{"compound": "Sc4MgZnS8 (scandium magnesium zinc sulfide)", "space_group": "F-43m, cubic", "method": "PBEsol", "hole eff. mass (directional harmonic avg.) [m0]": 0.476, "Hill shear modulus [GPa]": 28.60, "E_Hill [GPa]": 76.52, "Γ-point frequency of the computational cell's topmost phonon branch [cm⁻¹]": 374.3, "Sc2ZnS4–Sc2MgS4 mixing energy (Fd-3m endmembers as reference) [meV/atom]": 2.267}
{"compound": "ScAlN2 (scandium aluminum nitride)", "space_group": "P4/mmm, tetragonal", "method": "r²SCAN", "Γ-point frequency of the computational cell's topmost phonon branch [cm⁻¹]": 651.6, "ScN–AlN mixing energy (Fm-3m endmembers as reference) [meV/atom]": 208.7}
{"compound": "Ba2CuO3 (barium copper oxide)", "space_group": "Immm, orthorhombic", "method": "PBEsol", "unit-cell edge length a [Å]": 3.784, "b-axis lattice constant [Å]": 4.097, "c-axis lattice parameter [Å]": 12.96, "density [g cm⁻³]": 6.386, "mean nearest-neighbour distance [Å]": 2.186, "separation of the closest pair of atoms [Å]": 1.908}
{"compound": "ScSbSe2Te", "space_group": "R3m, rhombohedral", "system": "two-dimensional crystal, 2-layer slab", "method": "PBE+D3(BJ)", "cleaving energy [J/m²]": 0.57}
{"compound": "Cs2PdPt2Se4 (cesium palladium platinum selenide)", "space_group": "Fmmm, orthorhombic", "system": "(1 1 0) surface, 5.7 Å slab", "method": "r²SCAN", "remark": "doubtful: the cells may differ in a second way, such as a distortion that only some of them made, so their differences needn't come from the stated change", "E_vac − E_CBM [eV]": 3.06}
{"compound": "In2NAs", "space_group": "Pmn2_1, orthorhombic", "system": "substitutional S impurity at the As site (S(As)), (001) biaxial strain ε_∥ = +2.4% (ordered-cell indexing), 25% S", "method": "PBEsol", "theoretical HOMO-LUMO gap [eV]": 0.000}
{"compound": "orthorhombic Ba2SiO4", "space_group": "Pnma, orthorhombic", "system": "substitutional Sn impurity at the Si site (Sn(Si)), 1 in every 4 substituted", "method": "SevenNet-0 (machine-learned potential)", "substitutional energy [eV]": 5.32}
{"compound": "TiNbInC", "space_group": "P-6m2", "method": "PBE", "lowest Γ-point phonon frequency excluding acoustic modes (imaginary reported as negative) [cm⁻¹]": 64.42}
{"compound": "InGa2Al3N6 (indium gallium aluminum nitride)", "space_group": "P1, triclinic", "method": "r²SCAN", "theoretical largest spacing between adjacent energy levels near the Fermi level [eV]": 2.474, "theoretical HOMO-LUMO gap [eV]": 2.474}
{"compound": "NbWS2Se2", "space_group": "P-6m2, hexagonal", "system": "substitutional Sb impurity at the S site (Sb(S)), 25% Sb-doped", "method": "r2SCAN+D3(BJ)", "electronic density of states near the Fermi level (within about 0.4 eV) [states/eV per atom]": 0.361}
{"compound": "Cs2PtH6", "space_group": "Fm-3m", "system": "(110) surface, 12.5 Å film", "method": "HSE06@PBE", "E_vac − E_CBM [eV]": 1.17}
{"compound": "W2B", "space_group": "I4/mcm", "system": "neutral W vacancy, 24-atom cell", "method": "r²SCAN", "electronic density of states near the Fermi level (within about 0.4 eV) [states/eV per atom]": 0.462}
{"compound": "AlIn2GaN4 (aluminum indium gallium nitride)", "space_group": "Cm, monoclinic", "method": "HSE06", "theoretical E_gap [eV]": 1.81}
{"compound": "NiAs-type VP", "space_group": "P63/mmc", "system": "(10-10) surface, 5.3 Å film", "method": "WC", "remark": "doubtful: it includes the strain energy of another functional's geometry", "surface energy [J/m²]": 1.82}
{"compound": "W2S3Se", "space_group": "Cm, monoclinic", "system": "two-dimensional crystal, layer number N = 1", "method": "vdW-DF-cx", "remark": "doubtful", "ionisation energy [eV]": 5.84}
{"compound": "α-quartz SiO2", "space_group": "P3_221, trigonal", "system": "substitutional N impurity at the O site (N(O)), 16.7% N-doped", "method": "PBE+D3(BJ)", "total magnetization of the cell [μB]": 1, "max. atomic spin moment m_s [μB]": 0.545}
{"compound": "InGa3Sb3As", "space_group": "Amm2, orthorhombic", "method": "HSE06", "theoretical HOMO-LUMO gap [eV]": 0.024}
{"compound": "Bi3SbSe3Te3", "space_group": "P1, triclinic", "system": "substitutional Sn impurity at the Bi site (Sn(Bi)) (site 1 of 3), 1 in every 9 substituted", "method": "r2SCAN+D3(BJ)", "unit-cell edge length a [Å]": 4.226, "b-axis lattice constant [Å]": 7.339, "c-axis lattice parameter [Å]": 10.37, "doped-site bond distance d_avg, averaged over the 6 nearest neighbours [Å]": 3.015, "volume change per atom [%]": -1.075}
{"compound": "scheelite ZrGeO4(0 0 1)", "system": "8.0 Å slab", "method": "PET-OMAD-S (machine-learned potential)", "surface energy [J/m²]": 1.06}
{"compound": "NbVSn2O8", "space_group": "Immm", "method": "LAK", "net spin moment [μ_B/atom]": 0.17}
{"compound": "KMgSb (potassium magnesium antimonide)", "space_group": "P4/nmm, tetragonal", "system": "(1 0 0) surface, 14.5 Å slab", "method": "vdW-DF-cx", "remark": "doubtful: it includes the strain energy of another functional's geometry", "surface energy [J/m²]": 0.59}
{"compound": "Cu3Au-type PdCu3(1 1 1)", "system": "6.4 Å slab", "method": "SevenNet-l3i5 (machine-learned potential)", "surface energy [J/m²]": 1.19}
{"compound": "Mn-Sn compound Mn3Sn", "space_group": "P6_3/mmc, hexagonal", "system": "(0001) surface, 8.5 Å slab", "method": "PBEsol", "surface energy [J/m²]": 1.93}
{"compound": "rocksalt KCl(1 1 0)", "space_group": "Fm-3m, cubic", "system": "15.8 Å slab", "method": "HSE06", "theoretical E_g (direct) [eV]": 5.548, "measured": "bulk KCl (Fm-3m): band gap = 8.1 eV (threshold of recombination-luminescence excitation)"}